Calculated properties

| Compound | Space group | Functional | Spin moment of ruthenium [Bohr magnetons] | measured |
|---|---|---|---|---|
| B2 GaRu | Pm-3m | vdW-DF3-opt2 | 0.00 | - |
| Ru3Ba4O10 | Cmce | DFT (r2SCAN) | 1.08 | ordered moment 1 μB (for Ru, neutron powder diffraction) |
| K2NiF4-type distrontium ruthenate | - | DFT (LDA) | 0.00 | - |
| pyrite-type ruthenium dioxide | - | vdW-DF2 | 0.00 | - |